Simulation summary

B1 PbS, on the r2SCAN+rVV10 structure | r2SCAN+rVV10 with independent particles and HSE06's gap (remark: at long wavelengths) | refractive index: 3.71 | optical anisotropy Δn: 0.000 [experiment: refractive index = 3.9 (at 589 nm)]
CsTbCdSe3 (Cmcm, No. 63) | BEEF-vdW | volume: 34 A^3/atom [experiment: volume = 31.23 Å³/atom (153 K, diffraction)]
Sb2O5 (C2/c, No. 15) | rev-vdW-DF2 | formation energy per atom: -1.3 eV/atom [experiment: formation enthalpy = -971.9 kJ/mol (298 K)]
half-Heusler NbFeSb | optB86b-vdW | bulk modulus B: 175 GPa
LiAlO2 (P4_12_12, No. 92) | r2SCAN+D3 | a-axis lattice constant: 5.134 angstrom | cell length c: 6.219 angstrom [experiment: a = 5.169, c = 6.268 Å (γ)]
skutterudite CeRu4P12 | LAK | volume: 16 A^3/atom
Fe2CoGa (F-43m, No. 216) | HSE06+D3 | volume: 12 A^3/atom [experiment: Fe2CoGa (Fm-3m): volume = 11.99 Å³/atom (diffraction)]
Re2O7 (P2_12_12_1, No. 19) | r²SCAN | volume: 15 A^3/atom [experiment: volume = 14.38 Å³/atom (diffraction)]